Computed values

formula & space group & system & functional & remark & result & experiment \\
\hline
L21 HfRh$_2$Al & - & - & r2SCAN+SOC & - & density of states within about 0.2 eV of the Fermi level 0.713 states/eV per atom & - \\
Sc2TiN2 & R-3m & on the lattice of Sc2ZrN2 & HSE03+SOC & - & density of states within about 0.2 eV of the Fermi level 0.370 states/eV per atom & - \\
MgMnNi4Au2N2 & I4/mmm & -3% biaxial strain in the (100) plane & r2SCAN & not the ground state & density of states within about 0.2 eV of the Fermi level 0.399 states/eV per atom; spin polarisation near the Fermi level 1.53 %; largest spin moment on one atom 3.122 μB; energy relative to the unstrained cell 19.87 meV/atom; mean in-plane stress, positive in tension -9.623 GPa & - \\
Sc$_2$SbTe & #166 & at the lattice parameters of Sc$_2$SbSe & AM05 & - & density of states within about 0.2 eV of the Fermi level 0.445 states/eV per atom; mean Fermi velocity 5.652 10⁵ m/s & - \\
ZrTi3Cu4 & P4mm & - & HSE06 & - & density of states within about 0.2 eV of the Fermi level 0.539 states/eV per atom & - \\
RbCu4S3 & P4/mmm & - & PBEsol & - & density of states within about 0.2 eV of the Fermi level 0.501 states/eV per atom; shear modulus (Hill average) 23.23 GPa; Young's modulus (Hill average) 60.68 GPa; elastic constant C11 97.84 GPa; elastic constant C12 20.91 GPa; elastic constant C13 41.23 GPa & - \\
Y$_3$Ga & #221 & - & OFR2 & - & density of states within about 0.2 eV of the Fermi level 1.234 states/eV per atom; mean Fermi velocity 2.839 10⁵ m/s & - \\
cubic ReO3 & Pm-3m & at 3 GPa & PBEsol & - & density of states within about 0.2 eV of the Fermi level 0.209 states/eV per atom; mean Fermi velocity 9.061 10⁵ m/s; Drude plasma energy (mean over directions) 5.892 eV; resistivity times mean free path, ρλ (mean over directions) 12.82 10⁻¹⁶ Ω m² & ReO3 (Pm-3m) at ambient pressure: plasma energy 5.5 eV \\
Be2PbS3 & P-3m1 & - & WC & - & density of states within about 0.2 eV of the Fermi level 0.119 states/eV per atom & - \\
MgScAg$_2$ & #225 & - & PBEsol & - & density of states within about 0.2 eV of the Fermi level 0.659 states/eV per atom; mean Fermi velocity 5.284 10⁵ m/s; Drude plasma energy (mean over directions) 5.377 eV; resistivity times mean free path, ρλ (mean over directions) 10.25 10⁻¹⁶ Ω m² & - \\
BaCaMg & #107 & biaxially strained by +2% in the (110) plane, cell otherwise fixed & r2SCAN+D3(BJ)-ATM & - & density of states within about 0.2 eV of the Fermi level 1.063 states/eV per atom; mean Fermi velocity 3.352 10⁵ m/s; energy relative to the unstrained cell 4.472 meV/atom; mean in-plane stress, positive in tension 0.802 GPa & - \\
Heusler NbNi$_2$Sn & - & - & LDA & - & density of states within about 0.2 eV of the Fermi level 0.600 states/eV per atom; mean Fermi velocity 3.930 10⁵ m/s & - \\
MoSiC$_2$ & #160 & - & LAK & - & density of states within about 0.2 eV of the Fermi level 0.346 states/eV per atom; mean Fermi velocity 3.212 10⁵ m/s & - \\
PtAgCuAl$_3$ & #25 & - & r2SCAN-L & - & density of states within about 0.2 eV of the Fermi level 0.389 states/eV per atom & - \\
Mg2Ni4AsP3 & Amm2 & +5.4% shear strain between [100] and [001] & r2SCAN+rVV10+SOC & - & density of states within about 0.2 eV of the Fermi level 0.417 states/eV per atom; energy relative to the unstrained cell 4.040 meV/atom; shear stress 1.803 GPa & - \\
L12 TaIr$_3$ & #221 & at 8 GPa & rev-vdW-DF2 & - & density of states within about 0.2 eV of the Fermi level 0.346 states/eV per atom; mean Fermi velocity 6.348 10⁵ m/s & - \\
Zr$_3$RhPd$_2$Al$_3$ & #189 & - & r2SCAN & - & density of states within about 0.2 eV of the Fermi level 0.578 states/eV per atom & - \\
Ca$_2$PdZnP$_2$ & #187 & - & PBEsol & - & density of states within about 0.2 eV of the Fermi level 0.442 states/eV per atom; shear modulus (Hill average) 31.72 GPa; Young's modulus (Hill average) 82.29 GPa; elastic constant C11 142.3 GPa; elastic constant C12 71.39 GPa; elastic constant C13 42.16 GPa & - \\
TaWSSe$_3$ & #156 & - & LDA (VWN) & - & density of states within about 0.2 eV of the Fermi level 0.461 states/eV per atom & - \\
MgTiAu$_4$ & #65 & - & r2SCAN+SOC & - & density of states within about 0.2 eV of the Fermi level 0.333 states/eV per atom & - \\
BaMg$_2$AgZn & #107 & - & SOGGA & - & density of states within about 0.2 eV of the Fermi level 0.696 states/eV per atom & - \\
Na$_2$Rh & #225 & at 4 GPa & PBEsol & - & density of states within about 0.2 eV of the Fermi level 1.459 states/eV per atom; mean Fermi velocity 1.623 10⁵ m/s; largest spin moment on one atom 0.000 μB & - \\
MgNiP & #194 & - & HSE06 & - & density of states within about 0.2 eV of the Fermi level 0.431 states/eV per atom & - \\
Pt$_5$SiAs & #123 & at the lattice parameters of Ni$_5$SiAs & PBEsol+SOC & - & density of states within about 0.2 eV of the Fermi level 0.358 states/eV per atom & - \\